Simulation summary

We ran SevenNet-0 (machine-learned potential) on trigonal AlLuO3 (P-3m1, trigonal) and found that its E_form is -2.99 eV/atom.

We ran PET-OMat-S (machine-learned potential) on rhombohedral DyY (R-3m, rhombohedral) and found that its compression modulus is 37 GPa.

We ran r²SCAN on monoclinic TaNb5C2N4 (C2/m, monoclinic) (+1.6% biaxial strain in the (010) plane) and found that its a is 16.63 Å, its cell length b is 3.089 Å, its lattice parameter c is 5.524 Å, its D_calc is 9.002 g/cm³, its avg. NN distance rNN is 2.199 Å and its shortest C–neighbor distance in the first coordination shell is 2.179 Å.

When monoclinic In2Au2O3Te3 (C2, monoclinic) is calculated with PBEsol, the mean bond length between the Te site and its 2 nearest neighbours is 2.790 Å.

We ran GFN1-xTB (tight binding) on corundum-type gallia and found that its compression modulus is 138 GPa. In experiments on it, the bulk modulus is 220 GPa (powder, synchrotron X-ray diffraction in a diamond-anvil cell).

When α-germanium monotelluride (R3m, rhombohedral) is calculated with PET-OMat-S (machine-learned potential), the volume is 28.3 Å^3/atom. When GeTe (Fm-3m) is measured, the volume is 26.81 Å³/atom (diffraction).

When rhombohedral Hf3Au4 (R-3, rhombohedral) is calculated with r²SCAN, the D_calc is 16.42 g/cm³, the avg. NN distance rNN is 2.778 Å, the a is 12.75 Å, the lattice parameter c is 5.706 Å and the mean bond length between the Hf site and its 10 nearest neighbours is 2.960 Å.

We ran PBEsol on monoclinic La2ScLuO6 (Pm, monoclinic) and found that its volume is 16.0 Å^3/atom.

When tetragonal BaSrIrO4 (I4mm, tetragonal) (+4.5% shear strain between [100] and [001]) is calculated with revPBE, the near-Fermi-level density of states (DOS, window half-width ≈ 0.2 eV) is 0.532 states/eV per atom.

We ran optB88-vdW on a two-dimensional crystal of Sn3S2Se4 (+0.8% biaxial strain in its plane) (remark: doubtful) and found that its ionisation energy is 6.29 eV.

We ran SevenNet-l3i5 (machine-learned potential) on tetragonal RuNiAl2 (P4/mmm, tetragonal) and found that its compression modulus is 173 GPa.

We ran PBE on cubic MnCo2Ga (Fm-3m, cubic) (on the lattice of MnCo2Sb) and found that its magnetic moment is 1.12 μ_B/atom. When unstrained MnCo2Ga (cubic Heusler, Fm-3m) is measured, the saturation moment per atom is 1.01 μB.